Calculated properties

CdIn2SiO6 [R3], R3 atomic arrangement with 65% mixed pairs
functional: PBEsol
total energy with respect to the R-3-ordered phase: -18.38 meV per atom

ScPtCu2 [P4/mmm]
functional: r²SCAN-L
ΔHf: -0.49 eV/atom

Bi2SO5 [P1], external pressure of 5 GPa
functional: vdW-DF-cx
hole effective mass mh* harmonically averaged over directions: 1.133 m0

Pb2Mg5S4Se3 [R3m]
functional: PBEsol
hole effective mass mh* harmonically averaged over directions: 1.705 m0

Co10CuPd [Cm]
functional: MS-B86bl
remark: doubtful: it includes the strain energy of another functional's geometry
ΔHf: 0.05 eV/atom

Ba3AsClBr2 [P4/mmm]
functional: TM
ΔHf: -2.06 eV/atom

Ag4CuCl5 [R3m]
functional: PBEsol
remark: doubtful: the gap is so narrow that the bands may be inverted
hole effective mass mh* harmonically averaged over directions: 1.053 m0

CoPt4 [I4/mmm], under biaxial strain of +0.8% in the (001) plane
functional: PBEsol
remark: doubtful
spin-orbit-induced magnetic anisotropy energy (positive for an easy axis): 0.237 meV per atom
MCA energy density (+ easy axis, − easy plane): 2.662 MJ/m³
E(ε) − E(0): 1.939 meV per atom

AgTlMnTe2 [F222], external pressure of 1.5 GPa
functional: PBEsol
V/N: 25.6 Å³/atom

K5AuAs2 [R-3m]
functional: MACE-MPA-0 (machine-learned potential)
V/N: 32.3 Å³/atom
observed: K5AuAs2 (P63/mmc): volume = 34.15 Å³/atom (diffraction)

Ag2CuF4 [Cmce], +1% biaxial strain in the (001) plane, other dimensions held
functional: RS-DDH
largest local magnetic moment (spin contribution): 0.786 Bohr magnetons

HfSeI2 [R3m]
functional: PBEsol
remark: doubtful: it relaxed to a cell whose proportions differ from the given one's by over 8%
CBM effective mass: 1.14 m0

C10H4Br2N4S4 [P21/c], external pressure of 4 GPa
functional: r²SCAN+D3(BJ)
largest S–ligand distance in the first coordination shell: 1.722 Å
relative change in volume ΔV/V0: -16.14 %

HfCo4Ge6 [I-42m]
functional: v2-sregTM
remark: doubtful: the average over energy may be far from the value at the Fermi level itself, and can even change the other way
DOS within ~0.4 eV of EF: 0.510 states/eV per atom

BeSn2ZnTe4 [C2/m]
functional: MACE-MPA-0 (machine-learned potential)
ΔHf: -0.14 eV/atom

CoAg2Cu2 [I4/mmm]
functional: LDA
remark: without LO-TO splitting
ω_max(Γ): 261 cm⁻¹